formula  space group  system  experiment  method  theoretical direct gap Eg,dir [eV]
Ge3Si5  #8  external pressure of 8 GPa  -  r²SCAN  0.731
GaInO3  #155  -  GaInO3 (β-Ga2O3 type, C2/m): band gap = 3.3 eV (approximate)  HSE06@PBE  3.116
Ge2ZrTiO6  #99  -  -  PBEsol  2.610
Sn4S5Se3  #160  -0.75% [1-100] uniaxial strain  unstrained SnS1.25Se0.75 (alloy, P-3m1): optical gap = 1.71 eV (300 K, piezoreflectance)  r²SCAN  0.943
Ti3ZrO8  #21  +1.5% [010] uniaxial strain  -  PBEsol+U  2.642
1T-HfS2  P-3m1  +2% biaxial strain in the (0001) plane, other dimensions held  -  HSE06@PBE  2.862
rock-salt AgCl  #225  +3% equibiaxial strain in (110), other strain components zero  unstrained AgCl (Fm-3m): smallest direct gap = 5.1 eV (roughly, at an unstated temperature, from the absorption edge)  PBE0@PBE  4.980
AlInO3  #167  -  -  LDA  2.246
AlGa3N4  #6  external pressure of 4 GPa  AlGa3N4 (alloy, P63mc): band gap = 3.95 eV (film, 106 nm, 300 K, spectroscopic ellipsometry)  GW (G0W0@PBE)  3.853
α-GeTe  #160  +1.6% equibiaxial strain in (11-20), other strain components zero  -  HSE06@PBE  0.911
SnZn2GeO6  #146  -  -  HSE06  3.503
TaLaBa2O6  #12  -1% equibiaxial strain in (001)  -  RPBE  3.859
Al2Cd3SiO8  #8  -  -  PBE  1.014
Sn3Ge5  Pm  +4.5% shear strain between [100] and [010]  -  PBEsol0  1.070
GeSi2  #44  external pressure of 1 GPa  -  r2SCANh  1.738
Bi3SbSe3Te3  #160  -  -  HSE03  0.386
GeSnSSe  R3m  +1% biaxial strain in the (0001) plane  -  HSE06  0.320
InGaScAlO6  Cm  +2.4% biaxial strain in the (001) plane  -  PBE0  5.026
MoWSeTe3  #156  -  -  HSE06@PBE  1.535
tetragonal Ruddlesden-Popper Hf2Sr3O7  -  external pressure of 1.5 GPa  -  r2SCAN+rVV10  4.473
Al4P3As  R3m  +4.5% shear strain between [1-100] and [0001]  -  BLYP  2.246
WZ InP  -  -  InP (P63mc): band gap = 1.42 eV (nanostructure, 300 K, photoluminescence)  GW (G0W0@LDA)  1.314
cubic PbTiO3  Pm-3m  at 8 GPa  -  PBE0  3.371
NbKRb2O8  #121  -  -  GW (G0W0@PBE)  5.805